BiTe (space group F-43m)
functional: PBE+D3(BJ)
ΔE_f: 0.30 eV per atom
experimental value: BiTe (P-3m1): formation enthalpy -34 kJ/mol (298 K, EMF of concentration cells)

HfGeSi4N8 (space group R3m), (10-10) biaxial strain, ε = -1%
functional: GFN1-xTB (tight binding)
directional harmonic mean hole mass ⟨1/m_h*⟩⁻¹: 1.079 mₑ
strain energy: 2.796 meV/atom
average in-plane stress (σ_xx + σ_yy)/2 (tensile > 0): -4.718 GPa

SnGeSi10 (space group Cm)
functional: SevenNet-0 (machine-learned potential)
lowest zone-center optical phonon frequency (negative if imaginary): 82.32 cm-1

Si8C7Ge (space group Pm), +0.75% uniaxial strain along [010]
functional: PET-OMAD-S (machine-learned potential)
volume: 11.4 Å³/atom

GaSbSeTe2, sheet
functional: rSCAN
remark: doubtful
E_vac − E_CBM: 4.66 eV

ScGaAl2N4 (space group Cm), +2.4% biaxial strain in the (010) plane, other dimensions held
functional: MACE-MPA-0 (machine-learned potential)
strain energy: 15.37 meV/atom
average in-plane stress (σ_xx + σ_yy)/2 (tensile > 0): 8.282 GPa

La2TaNbO8 (space group C2), (100) biaxial strain, ε = -1.5%
functional: r2SCAN
longest Ta–neighbour distance in the first coordination sphere: 1.943 Å
strain perpendicular to the (100) plane: 1.263 %

EuZn2Sn2 (space group P4/nmm)
functional: PBE+U
highest spin magnetic moment among all atomic sites: 6.750 Bohr magnetons

TiNbO4 (space group Cmmm)
functional: PBE
volume: 11.4 Å³/atom

cubic perovskite BaMoO3 (space group Pm-3m), at 20 GPa
functional: PBE
cell parameter a: 3.938 Å
ρ_calc: 7.649 g cm⁻³
average nearest-neighbor distance ⟨d_NN⟩: 2.132 Å
minimum first-shell coordination distance d_min of Mo: 1.969 Å
longest Mo–neighbour distance in the first coordination sphere: 1.969 Å
volumetric change: -8.758 %
experimental value: BaMoO3 (cubic perovskite, Pm-3m) at ambient pressure: density 7.08 g/cm³ (theoretical density); BaMoO3 (perovskite type, Pm-3m) at ambient pressure: a = 4.04 Å

Sb2Te3 (antimony tritelluride) (space group R-3m), +1.5% [11-20] uniaxial strain
functional: PBE+D3(BJ)
lowest zone-center optical phonon frequency (negative if imaginary): 52.07 cm-1

Hf2Ti2N3 (space group R3m)
functional: LDA
ΔE_f: -2.07 eV per atom

ZrTaNb4N6 (space group P3m1)
functional: PET-OMat-S (machine-learned potential)
single-crystal elastic constant C44: 159.8 GPa

ordered CdS0.5Te0.5 (space group P3m1)
functional: HSEsol
computed E_gap: 0.84 eV

In2GaAlAs3P (space group Cm), (001) biaxial strain, ε = -1.2%
functional: PBE0@PBE
computed E_gap: 1.91 eV

Ta2Zr2CN3 (space group P4/mmm), at 8 GPa
functional: PET-MAD-S 1.6 (machine-learned potential)
volume: 11.2 Å³/atom

AuInO3 (space group C2/c)
functional: SevenNet-0 (machine-learned potential)
remark: without LO-TO splitting
highest Γ-point phonon frequency: 538 cm-1

InGaAl2O6 (space group Cm)
functional: MS2
computed E_g (direct): 2.377 eV

ZnSnS2 (space group R3m)
functional: rev-vdW-DF2
computed E_gap: 0.92 eV

Sc2GaAlN4 (space group R3m)
functional: PBE
static ε_r: 51.0

ZrSnSe3Te, sheet
functional: PBE+SOC
D(E) averaged from about 0.2 eV below to about 0.2 eV above E_F: 0.187 states/eV per atom

ordered In0.2Al0.8Sb (space group R3m), fixed InGa4Sb5 cell
functional: PBEsol
computed E_gap: 0.83 eV

Hg2Zn5S6Te (space group R3m), (0001) biaxial strain, ε = -1%
functional: PBEsol
computed E_gap: 0.00 eV

wurtzite-derived magnesium germanium nitride
functional: LAK
computed E_g (direct): 3.680 eV
experimental value: MgGeN2 (Pna21): band gap 4.28 eV (film, optical transmittance)

ordered Sn0.5Si0.5O2 (space group Cc), +2.4% [010] uniaxial strain
functional: PBEsol
computed E_g (direct): 3.200 eV

RbGaO2 (space group Fd-3m), (001) biaxial strain, ε = -2%
functional: LDA
remark: doubtful
directional harmonic mean hole mass ⟨1/m_h*⟩⁻¹: 1.760 mₑ

In3Se2S (space group Cm), (100) biaxial strain, ε = +1%
functional: LDA
volume: 27.5 Å³/atom

AgSbSSe (space group R3m), on the lattice of AgAuSSe
functional: PBEsol
D(E) averaged from about 0.2 eV below to about 0.2 eV above E_F: 0.448 states/eV per atom
avg. Fermi velocity v_F: 3.780 10⁵ m/s

FeIrNi2 (space group Pmm2), P = 3 GPa
functional: PBE
cell parameter a: 3.607 Å
unit-cell parameter b: 3.666 Å
unit-cell parameter c: 7.259 Å
ρ_calc: 12.64 g cm⁻³
average nearest-neighbor distance ⟨d_NN⟩: 2.521 Å
minimum first-shell coordination distance d_min of Ir: 2.554 Å

In3GaTe2Se2, isolated sheet, in-plane uniaxial ε = +1%, ⊥ shortest lattice translation
functional: SCAN
remark: doubtful
E_vac − E_VBM: 5.82 eV

B2 CoFe (space group Pm-3m)
functional: EAM (force field)
isotropic shear modulus μ (Hill approximation): 68.39 GPa
Hill Young's modulus E_H: 183.0 GPa
polycrystalline Poisson's ratio ν (Hill average): 0.338
polycrystalline longitudinal elastic wave velocity v_l: 5.772 km/s
polycrystalline transverse sound velocity: 2.857 km/s
θ_D from elastic constants: 424.5 K

TiTaC2 (space group P4/mmm)
functional: PW91
volume: 10.7 Å³/atom